| Formula | Space group | System | Method | Volume [Å³/atom] | experimental value |
|---|---|---|---|---|---|
| Ga7P6As | Imm2 | - | GFN1-xTB (tight binding) | 22.7 | - |
| SbBP2 | P3m1 | - | DFT-PBEsol | 17.3 | - |
| 2H graphite (C) | - | - | r2SCAN+rVV10 | 8.7 | volume = 8.82 Å³/atom (diffraction) |
| O3-NaCoO2 | - | under uniaxial strain of +1% in the [1-100] direction | WC | 9.4 | - |
| CO2 | P42/mnm | - | MACE-MPA-0 (machine-learned potential) | 9.3 | CO2 (Pa-3): volume = 14.82 Å³/atom (150 K, diffraction) |
| Pt4GeSi3 | Pm | biaxial ε∥ = -2.4%, (100) plane | DFT-PBEsol | 15.0 | - |
| Co2GeSi | P21 | under uniaxial strain of -1.2% in the [001] direction | DFT-PBEsol | 11.2 | - |
| InGaAlN3 | Cm | biaxial ε∥ = -2.4%, (010) plane | DFT-PBE | 12.3 | - |
| BN | Fmm2 | under uniaxial strain of -3% in the [010] direction | r2SCAN+rVV10 | 8.6 | unstrained BN (F-43m): volume = 5.91 Å³/atom (diffraction) |
| Ti2AlS4 | Fd-3m | at 9 gigapascals | DFT-PBEsol | 16.6 | - |
| ZrSnSe4 | P2/m | +3% biaxial strain in the (100) plane | PBE+D3(BJ) | 26.0 | - |
| NbReS4 | P-6m2 | - | DFT (LDA) | 17.1 | - |